Within PET-MAD-S 1.6 (machine-learned potential), LiYSe2 in P3m1 (remark: without LO-TO splitting) is found to have a highest phonon wavenumber at q = 0 (without LO–TO splitting) of 353 cm⁻¹.
Within DFT-PBEsol, ZnTl2SnAs4 in I-42m (on the lattice of ZnIn2SnAs4) (remark: without LO-TO splitting) is found to have a highest phonon wavenumber at q = 0 (without LO–TO splitting) of 232 cm⁻¹.
Within DFT-r2SCAN, MoPt2-type VPt2 in Immm (+1% biaxial strain parallel to (001)) (remark: without LO-TO splitting) is found to have a highest phonon wavenumber at q = 0 (without LO–TO splitting) of 218 cm⁻¹.
Cu3PtNi2 in P3m1 was studied in EAM (force field) (remark: without LO-TO splitting), where its highest phonon wavenumber at q = 0 (without LO–TO splitting) equals 296 cm⁻¹.
WMnFeAl in F-43m ((001) biaxial strain, ε∥ = +2%, ε⊥ = 0) was studied in SevenNet-0 (machine-learned potential) (remark: without LO-TO splitting), where its highest phonon wavenumber at q = 0 (without LO–TO splitting) equals 332 cm⁻¹.
Within SevenNet-l3i5 (machine-learned potential), Ca2AuCu in Fm-3m (remark: without LO-TO splitting) is found to have a highest phonon wavenumber at q = 0 (without LO–TO splitting) of 188 cm⁻¹.
Within DFT-PBEsol, Sr6AsN in C2/m (remark: without LO-TO splitting) is found to have a highest phonon wavenumber at q = 0 (without LO–TO splitting) of 267 cm⁻¹.
Mg2ZnAl in P63/mmc was studied in PET-OMat-S (machine-learned potential) (remark: without LO-TO splitting), where its highest phonon wavenumber at q = 0 (without LO–TO splitting) equals 279 cm⁻¹.
Within DFT-HSE06, roquesite (copper indium disulfide) (+2% biaxial strain parallel to (001)) (remark: without LO-TO splitting) is found to have a highest phonon wavenumber at q = 0 (without LO–TO splitting) of 321 cm⁻¹. In experiments on unstrained CuInS2 (I-42d), the highest zone-centre phonon is 328 cm⁻¹ (infrared spectroscopy).
Within DFT-r2SCAN, Hg2SeTe in R3m ((11-20) biaxial strain, ε∥ = +4.5%, ε⊥ = 0) (remark: without LO-TO splitting) is found to have a highest phonon wavenumber at q = 0 (without LO–TO splitting) of 145 cm⁻¹.
Within DFT-PBEsol, Ba2Hg3Ga in Pmm2 (remark: without LO-TO splitting) is found to have a highest phonon wavenumber at q = 0 (without LO–TO splitting) of 141 cm⁻¹.
Within DFT-PBEsol, Zr2PdSb3 in P-4m2 (-1.5% biaxial strain in the (001) plane) (remark: without LO-TO splitting) is found to have a highest phonon wavenumber at q = 0 (without LO–TO splitting) of 202 cm⁻¹.
Within DFT-r2SCAN, LaGaSe2 in P21 (1 GPa) (remark: without LO-TO splitting) is found to have a highest phonon wavenumber at q = 0 (without LO–TO splitting) of 226 cm⁻¹.
HfNbCu2Si4 in P4mm was studied in DFT-PBEsol (remark: without LO-TO splitting), where its highest phonon wavenumber at q = 0 (without LO–TO splitting) equals 376 cm⁻¹.
MgBe5S2Te4 in P3m1 (+3% uniaxial strain parallel to [0001]) was studied in CHGNet 0.3.0+D3(BJ) (machine-learned potential) (remark: without LO-TO splitting), where its highest phonon wavenumber at q = 0 (without LO–TO splitting) equals 657 cm⁻¹.
Within DFT (LDA), WMoCuPt in Pmmm (remark: without LO-TO splitting) is found to have a highest phonon wavenumber at q = 0 (without LO–TO splitting) of 226 cm⁻¹.
Within DFT-PBEsol, infinite-layer SrCuO2 in P4/mmm (+1.5% uniaxial strain parallel to [100]) (remark: without LO-TO splitting) is found to have a highest phonon wavenumber at q = 0 (without LO–TO splitting) of 535 cm⁻¹. As measured, unstrained SrCuO2 (Cmcm) has a highest zone-centre phonon of 580 cm⁻¹ (single crystal, polarized far-infrared reflectivity fit).
GaScIn2N4 in Cmmm was studied in MACE-MPA-0 (machine-learned potential) (remark: without LO-TO splitting), where its highest phonon wavenumber at q = 0 (without LO–TO splitting) equals 581 cm⁻¹.
Zr2S3Te in P3m1 (on the lattice of Sn2S3Te) was studied in rVV10 (remark: without LO-TO splitting), where its highest phonon wavenumber at q = 0 (without LO–TO splitting) equals 303 cm⁻¹.
Ca4TaNbN6 in C2 was studied in HISS (remark: without LO-TO splitting), where its highest phonon wavenumber at q = 0 (without LO–TO splitting) equals 814 cm⁻¹.
Cs2PbBr6 in Fm-3m was studied in DFT-PBEsol (remark: without LO-TO splitting), where its highest phonon wavenumber at q = 0 (without LO–TO splitting) equals 167 cm⁻¹.
CsRb3K2As2 in P3m1 was studied in PET-OMAD-S (machine-learned potential) (remark: without LO-TO splitting), where its highest phonon wavenumber at q = 0 (without LO–TO splitting) equals 128 cm⁻¹.
Within SevenNet-0+D3(BJ) (machine-learned potential), magnesium methanide in Fm-3m ((001) biaxial strain, ε∥ = +3%, ε⊥ = 0) (remark: without LO-TO splitting) is found to have a highest phonon wavenumber at q = 0 (without LO–TO splitting) of 465 cm⁻¹.
HfPdGe2 in P4/mmm was studied in HISS (remark: without LO-TO splitting), where its highest phonon wavenumber at q = 0 (without LO–TO splitting) equals 215 cm⁻¹.
Within DFT-r2SCAN, Ru2AgCu3 in Amm2 (1.5 GPa) (remark: without LO-TO splitting) is found to have a highest phonon wavenumber at q = 0 (without LO–TO splitting) of 235 cm⁻¹.
KAgO2 in C2/c (+1% biaxial strain parallel to (001)) was studied in r²SCAN+D4 (remark: without LO-TO splitting), where its highest phonon wavenumber at q = 0 (without LO–TO splitting) equals 598 cm⁻¹.
MnRuNiAl in F-43m was studied in AM05 (remark: without LO-TO splitting), where its highest phonon wavenumber at q = 0 (without LO–TO splitting) equals 335 cm⁻¹.
Within DFT-HSE06, BaCa3Zn2 in P4mm (lattice fixed to that of BaSr3Zn2) (remark: without LO-TO splitting) is found to have a highest phonon wavenumber at q = 0 (without LO–TO splitting) of 130 cm⁻¹.
Pt5Tl in Cmmm was studied in DFT-PBEsol (remark: without LO-TO splitting), where its highest phonon wavenumber at q = 0 (without LO–TO splitting) equals 173 cm⁻¹.
Within DFT-PBEsol, Cd2Sn2SSe3 in P3m1 (remark: without LO-TO splitting) is found to have a highest phonon wavenumber at q = 0 (without LO–TO splitting) of 231 cm⁻¹.
Sc2Pb in P63/mmc was studied in DFT-r2SCAN (remark: without LO-TO splitting), where its highest phonon wavenumber at q = 0 (without LO–TO splitting) equals 219 cm⁻¹.
AuCuSc2Te4 in I-42m was studied in DFT-PBEsol (remark: without LO-TO splitting), where its highest phonon wavenumber at q = 0 (without LO–TO splitting) equals 239 cm⁻¹.